Calculated properties

Task: estimate the r2SCAN meta-GGA result for YSc3Ru2 (P4/mmm).
Answer: volume 20.5 Å³/atom

Q: What does r2SCAN meta-GGA give for WNi4Pt4 (I4/mmm)?
A: The volume is 13.4 Å³/atom.

Task: estimate the r2SCAN+rVV10 result for ordered Hf0.25Zr0.75S2 (R-3m).
Answer: volume 23.3 Å³/atom

Q: What does r2SCAN+U give for La4CuMn3O12 (P-1)?
A: The volume is 11.9 Å³/atom.

In the lab, Cs2HgB9Se9 (P-1) shows a volume of 24.61 Å³/atom (diffraction).
Q: What does r2SCAN meta-GGA give for Cs2HgB9Se9 (P-1)?
A: The volume is 25.9 Å³/atom.

Q: What does r2SCAN meta-GGA give for CoGaGe2 (Cmcm)?
A: The volume is 14.9 Å³/atom.

Q: What does r2SCAN meta-GGA give for Sc6ZrSn (P4/mmm)?
A: The volume is 23.9 Å³/atom.

Q: What does r2SCAN meta-GGA give for HfTiMoCu (P4mm)?
A: The volume is 16.3 Å³/atom.

Q: What does r2SCAN+U give for CsIn2WF8 (P-1)?
A: The volume is 18.8 Å³/atom.

Task: estimate the r2SCAN meta-GGA result for LaMg2Al (Cmcm).
Answer: volume 25.4 Å³/atom

Q: What does r2SCAN meta-GGA give for Cs4Ag3SrF12 (Im-3m)?
A: The volume is 18.4 Å³/atom.

Task: estimate the r2SCAN meta-GGA result for LaScNi2Sn2 (P-3m1).
Answer: volume 20.9 Å³/atom

Task: estimate the r2SCAN meta-GGA result for ScCuIn2 (I4/mmm).
Answer: volume 19.4 Å³/atom

Task: estimate the r2SCAN meta-GGA result for NaGd2RuO6 (P21/c).
Answer: volume 12.4 Å³/atom

Q: What does r2SCAN+U give for KLi2CeCl6 (R3)?
A: The volume is 25.2 Å³/atom.

Task: estimate the r2SCAN meta-GGA result for Nb14MoIn (P4/mmm).
Answer: volume 18.1 Å³/atom